## monoclinic Sr2CaPbS4 (P2/m, #10)
HSE06 hybrid DFT results
calculated band gap: 3.07 eV

## triclinic C7H12Cl3NO4S (P-1, #2)
r2SCAN+rVV10 results
hole eff. mass (a direction): 6.8 m₀
mh* (5° from b): 14 m₀

## rhombohedral AcAgTeSe (R-3m, #166)
HSE06 hybrid DFT results
calculated band gap: 1.97 eV

## monoclinic TlCePdSe3 (P2_1/m, #11)
r2SCAN+rVV10 results
Re εr at 633 nm wavelength: 7.8
imaginary dielectric function ε2(633 nm): 7.3

## monoclinic LiAsO2 (P2_1/c, #14)
r2SCAN+rVV10 results
effective mass of electrons: 2.10 m₀

## Ca2InN (R-3m)
r2SCAN meta-GGA results
volume per atom: 22.9 Å³/atom
experiment: Ca2InN (Cmcm): volume 22.16 Å³/atom (diffraction)

## monoclinic RbLaGeSe4 (P2_1, #4)
r2SCAN+rVV10 results
Vzz(Rb): 2.43 ×10²¹ V/m²
rubidium electric field gradient (EFG) asymmetry parameter: 0.43
magnitude of the Rb quadrupole coupling constant: 7.86 MHz
highest nuclear quadrupole resonance frequency of rubidium: 4.05 MHz
Vzz(La): -6.62 ×10²¹ V/m²
lanthanum electric field gradient (EFG) asymmetry parameter: 0.48

## monoclinic Zr5Ir (C2/m, #12)
r2SCAN meta-GGA results
ħω_p (intraband, unscreened): 4.03 eV
unscreened plasma energy (minimum over polarisation directions): 3.37 eV
energy of the lowest-lying plasmon: 17.07 eV
−ε1/ε2 at 633 nm: 0.11
total solar absorptance of an opaque surface: 37 %
light transmittance τv of a 10 nm layer: 20 %

## tetragonal BaAl2Te4 (I422, #97)
r2SCAN+rVV10 results
K/G: 1.60
longitudinal acoustic velocity: 3.23 km/s
S-wave velocity VS: 1.89 km/s
average sound speed v_avg: 2.10 km/s
Debye temperature: 191 K
lower limit of lattice thermal conductivity: 0.36 W/(m K)

## rhombohedral Pd3PtIn4 (R-3m, #166)
r2SCAN meta-GGA results
calculated band gap: 0.00 eV

## SrCaAsI (R3m)
r2SCAN+rVV10 results
ΔE_hull: 6 meV atom⁻¹
cohesive energy per atom: 3.84 eV atom⁻¹
volumetric mass density: 4.16 g/cc
heat of formation with spin-orbit effects included: -1.667 eV atom⁻¹

## monoclinic ordered ScHf0.5Ti0.5As2 (P2/m, #10)
r2SCAN meta-GGA results
Sc 3d partial density of states at the Fermi level per eV per Sc atom: 0.27
Hf 5d partial density of states at the Fermi level per eV per Hf atom: 0.39
Ti 3d partial density of states at the Fermi level per eV per Ti atom: 1.42
As 4s partial density of states at the Fermi level per eV per As atom: 0.004
As 4p partial density of states at the Fermi level per eV per As atom: 0.077

## monoclinic BaLaInSe4 (P2_1/m, #11)
r2SCAN+rVV10 results
mean Bader effective charge QB of Ba: 1.49 e
mean Bader effective charge QB of La: 1.87 e
mean Bader effective charge QB of In: 1.05 e
mean Bader effective charge QB of Se: -1.10 e

## hexagonal GeNb3S6 (P6_322, #182)
r2SCAN meta-GGA results
bulk elastic modulus: 68 GPa

## K2NiH6 (Fm-3m)
r2SCAN meta-GGA results
volume per atom: 13.8 Å³/atom

## IrSn3S (C2/c)
r2SCAN meta-GGA results
mean Bader effective charge QB of Ir: -1.27 e
mean Bader effective charge QB of Sn: 0.77 e
mean Bader effective charge QB of S: -1.06 e

## tetragonal Sc3AgAl2 (P4/mmm, #123)
r2SCAN meta-GGA results
absorptive part of the interband relative permittivity at 0.5 eV: 36
absorptive part of the interband relative permittivity at 0.75 eV: 31
absorptive part of the interband relative permittivity at 1 eV: 26
absorptive part of the interband relative permittivity at 1.25 eV: 28
absorptive part of the interband relative permittivity at 1.5 eV: 28
absorptive part of the interband relative permittivity at 2 eV: 23

## monoclinic ErTmW2N6 (C2/c, #15)
r2SCAN meta-GGA results
electron effective mass me* at 20° from c: 1.2 m₀
me*[010]: 1.7 m₀
effective electron mass at 20° to the a* axis: 3.4 m₀

## orthorhombic YRhH3 (Cmcm, #63)
r2SCAN meta-GGA results
lightness in the CIE L*a*b* color space: 76
CIELAB a*: 2
yellowness (b*): 18
CIE 1976 a,b chroma: 19

## Ba2Zn4InGe3 (P-4m2)
r2SCAN meta-GGA results
ωp: 4.00 eV
RMS Fermi velocity: 7.66 ×10⁵ m/s
ρλ: 26.8 ×10⁻¹⁶ Ω m²
minimum plasma frequency: 1.42 eV
maximum Drude plasma frequency: 4.79 eV
ρ × λ (best axis): 19.3 ×10⁻¹⁶ Ω m²

## monoclinic CaYAuSe3 (P2_1/m, #11)
r2SCAN meta-GGA results
450 nm reflectance: 31 %
550 nm reflectance: 28 %
633 nm reflectance: 26 %
650 nm reflectance: 26 %

## hexagonal Sc3Pd3Ge2Si (P-62m, #189)
r2SCAN meta-GGA results
number of 4p electrons per germanium atom in filled states: 3.3
band center ε_4p − EF of occupied Ge states: -2.86 eV
number of 3p electrons per silicon atom in filled states: 3.1
band center ε_3p − EF of occupied Si states: -3.60 eV

## hexagonal Rb2PuSi3O9 (P6_3/m, #176)
r2SCAN meta-GGA results
plutonium site moment: 3.56 μB

## monoclinic Sr2Al2SiO7 (P2_1, #4)
r2SCAN meta-GGA results
pressure derivative of the band gap: 40.9 meV/GPa
calculated V(dE_g/dV): -4.29 eV
calculated aV (lowest direct gap): -3.97 eV
K: 105 GPa

## monoclinic CaNi(SO4)2 (C2/m, #12)
r2SCAN+U shifted to the HSE06 gap results
direct absorption edge (α = 1 μm⁻¹): 5.73 eV
calculated absorption threshold measured from the band-gap energy: 0.10 eV
direct absorption edge (α = 10 μm⁻¹): 6.39 eV
direct-transition absorption coefficient α(589 nm): 0.00 per μm
η_max of an ideal 0.5 μm thick solar cell (direct transitions only): 0.0 %

## tetragonal CaPb3Cl4F4 (P4mm, #99)
r2SCAN shifted to the HSE06 gap with spin–orbit coupling results
direct absorption edge (α = 1 μm⁻¹): 4.64 eV
calculated absorption threshold measured from the band-gap energy: 0.24 eV
direct absorption edge (α = 10 μm⁻¹): 4.83 eV
direct-transition absorption coefficient α(589 nm): 0.00 per μm
η_max of an ideal 0.5 μm thick solar cell (direct transitions only): 0.0 %

## monoclinic Na2UTi2S6 (C2/m, #12)
r2SCAN meta-GGA results
saturation magnetic polarisation Js: 0.20 T
spin polarization at the Fermi level: 100 %

## orthorhombic La3BiO7 (Cmcm, #63)
r2SCAN meta-GGA results
second-order elastic constant C44: 75.8 GPa
second-order elastic constant C55: 62.0 GPa
second-order elastic constant C66: 62.5 GPa

## CaBi(BF4)F6 (P21/c)
r2SCAN shifted to the HSE06 gap results
refractive index n along [100] at λ = 589 nm: 1.47
index of refraction at 589 nm for light polarized perpendicular to the ab-plane: 1.49
refractive index at 589 nm for light polarized along b: 1.50

## orthorhombic FeNi2 (Immm, #71)
r2SCAN meta-GGA results
second-order elastic constant C44: 145 GPa
second-order elastic constant C55: 57.0 GPa
second-order elastic constant C66: 138 GPa

## monoclinic ZnSnAsP (Cc, #9)
r2SCAN meta-GGA results
hole mass 14° off the c-axis: 0.17 m₀
b-axis hole effective mass: 0.52 m₀
mh* (14° from a*): 0.98 m₀

## monoclinic Ni2AlSi (P2_1, #4)
r2SCAN meta-GGA results
450 nm reflectance: 53 %
550 nm reflectance: 53 %
633 nm reflectance: 51 %
650 nm reflectance: 51 %